| crystal | symmetry | case | functional | result | experiment |
|---|---|---|---|---|---|
| PdNi4 | - | (100) film, about 7 Å thick ({211} on the underlying cubic axes), with Co for the outermost Ni | WC | magnetic moment per atom 0.85 Bohr magnetons per atom | - |
| InGa3PSb3 | P1 | (010) surface, 6.4 Å film | HSE06 hybrid DFT | computed Eg^dir 0.895 eV | - |
| tetragonal Pd4Zn2GaSn | #123 | neutral antisite tin on the palladium sublattice, 32-atom cell | DFT (PBEsol) | electronic DOS in a window of about ±0.4 eV centered on the Fermi energy 0.343 states/eV per atom | - |
| hexagonal Sc4SnN2S | #187 | neutral antisite nitrogen on the sulfur sublattice, 32-atom cell | DFT (PBEsol) | electronic DOS in a window of about ±0.4 eV centered on the Fermi energy 0.339 states/eV per atom | - |
| monoclinic CdPb5S6 | #12 | - | PET-OMat-S (machine-learned potential) | V/N 26.1 Å^3/atom | - |
| orthorhombic ordered Ba0.5Sr0.5CaCuN | #38 | - | r2SCAN meta-GGA | formation enthalpy -0.49 eV atom⁻¹ | - |
| cubic TaSi | #198 | (001) face, 5.0 Å film | DFT (PBEsol) | surface energy σ 2.38 J/m² | - |
| orthorhombic ordered Sc0.4In0.2Al0.4N | #44 | (010) face, 4.4 Å film | HSE06 hybrid DFT | surface energy σ 1.01 J/m² | - |
| KAg2SbSe4 | I-42m | - | HSE06 hybrid DFT | computed Eg^dir 1.832 eV | - |
| rhombohedral CoCu2Al4 | #166 | - | SevenNet-0 (machine-learned potential) | bulk modulus B0 120 GPa | - |
| hexagonal ZrPtGe | #186 | tin atom occupying a germanium lattice site, 1 in 12 | r2SCAN meta-GGA | electronic DOS in a window of about ±0.4 eV centered on the Fermi energy 0.242 states/eV per atom | - |
| orthorhombic ordered Ti5Ge1.5Si1.5 | #38 | antimony atom occupying a silicon lattice site (site 2 of 2), 1 in 6 | r2SCAN+SOC | electronic DOS in a window of about ±0.4 eV centered on the Fermi energy 0.685 states/eV per atom | - |
| trigonal TlCdSbBr6 | #149 | neutral hydrogen in an interstitial position, 27-atom cell | CAM-B3LYP | computed maximum gap around the Fermi energy 4.672 eV; computed HOMO-LUMO energy gap ΔEHL 4.672 eV; net spin magnetisation per cell 1 μ_B; highest spin moment of any atom 0.611 μ_B | - |
| tetragonal PtPd9Sn2 | #123 | lead atom occupying a tin lattice site, 1 in 8 | MACE-MPA-0 (machine-learned potential) | ΔE_sub 0.94 eV | - |
| trigonal Nb8CN3 | #164 | oxygen atom occupying a nitrogen lattice site (site 2 of 2), 1 in 12 | DFT (PBEsol) | ΔE_sub -0.47 eV | - |
| cubic FeZrF6 | #225 | oxygen atom occupying a fluorine lattice site, 4.17% O | OFR2 | electronic DOS in a window of about ±0.4 eV centered on the Fermi energy 0.175 states/eV per atom; spin polarization around the Fermi energy -100 %; net spin magnetisation per cell 17 μ_B; highest spin moment of any atom 3.901 μ_B | - |
| monoclinic LaCuO3 | #14 | - | r2SCAN+D4 | hole effective mass mh* harmonically averaged over directions 2.757 mₑ | - |
| Zn4B6O13 | I-43m | Cd substituting for Zn, 1 in 8 | sX-LDA | computed maximum gap around the Fermi energy 5.036 eV; computed HOMO-LUMO energy gap ΔEHL 5.036 eV | undoped Zn4B6O13 (I-43m): band gap = 5.71 eV (UV cutoff edge in transmission) |
| monoclinic ordered BeGeP0.5As1.5 | #5 | - | HSE06 hybrid DFT | hole effective mass mh* harmonically averaged over directions 0.212 mₑ | - |
| monoclinic Ca3Ni7Zn2 | #12 | - | r2SCAN meta-GGA | a-axis lattice constant 8.785 angstrom; length of lattice vector b 5.071 angstrom; lattice parameter c 8.473 angstrom | - |
| trigonal Pt2Si | #157 | lead atom occupying a silicon lattice site (site 1 of 2), 1 in 9 | HSE06 hybrid DFT | ΔE_sub 3.31 eV | - |
| tetragonal Ti4N3 | #139 | (100) face, 10.4 Å film | HISS | E_vac − EF 2.80 eV | - |
| cubic Mg6NiO8 | #225 | - | PBEsol+U | arithmetic mean of the Voigt and Reuss shear moduli 110.7 GPa; E_Hill 266.9 GPa; elastic tensor component C11 289.9 GPa; elastic tensor component C12 81.79 GPa; elastic tensor component C44 115.4 GPa; ν (Hill average) 0.206 | - |
| tetragonal Mn3Fe3Ni4 | #123 | - | MEAM (force field) | elastic tensor component C44 72.35 GPa; ν (Hill average) 0.337; longitudinal sound velocity vl (polycrystalline) 5.540 km/s; speed of sound (shear waves, polycrystal) 2.748 km/s; Debye temperature (elastic) 404.5 K | - |